Crystal, Symmetry, System, experiment, Functional, Remark, Result
Na3SbCo2O6, C2/m, spins 120° spiral, "Na3SbCo2O6 (C2/m): ordered moment 1.79 μB (for Co, 1.5 K, neutron powder diffraction)", PBEsol, -, average DOS within approximately ±0.4 eV of the Fermi level 0.481 states/eV per atom; largest local spin magnetic moment μ_spin 2.549 Bohr magnetons; relative energy vs. the run started with all spins parallel -1.129 meV per Co atom
Ni2Ce3B2N3, I4/mmm, +0.5% biaxial strain in the (001) plane, -, SOGGA11, -, average DOS within approximately ±0.2 eV of the Fermi level 1.109 states/eV per atom
RhNaF6, R-3, -, -, AM05, doubtful: it includes the strain energy of another functional's geometry, formation energy -1.87 eV/atom
FePd4Ni4, I4/mmm, -3% biaxial strain in the (110) plane, -, PBEsol+DMFT, -, largest persistent d-electron local moment in the paramagnet 2.888 Bohr magnetons; maximum short-time (τ = 0) d-shell moment 3.016 Bohr magnetons
Sr3SiH2, Cmcm, -, -, ωB97X, -, theoretical bandgap 4.63 eV
Fe2Ba3GeO9, P-3m1, -, -, r2SCAN, -, calculated density 6.721 g/cm3; average nearest-neighbor distance 2.121 angstrom; lattice constant a 5.569 angstrom; unit-cell parameter c 6.810 angstrom; average Ge-site bond length (6 nearest neighbors) 1.944 angstrom
AlZn7Ba2, P-4m2, -, -, r²SCAN+D3(BJ), -, average DOS within approximately ±0.2 eV of the Fermi level 0.573 states/eV per atom
Kr, Fm-3m, at 2 GPa, "Kr (solid, Fm-3m) at ambient pressure: exciton binding energy 1.5 eV (Frenkel exciton ground state), refractive index 1.346 (at 546.1 nm, solid at the triple point)", HSE06+BSE, -, lowest direct exciton binding energy 1.207 eV; energy of the lowest optically active exciton 7.644 eV; index of refraction at 589 nm (excitons included) 1.627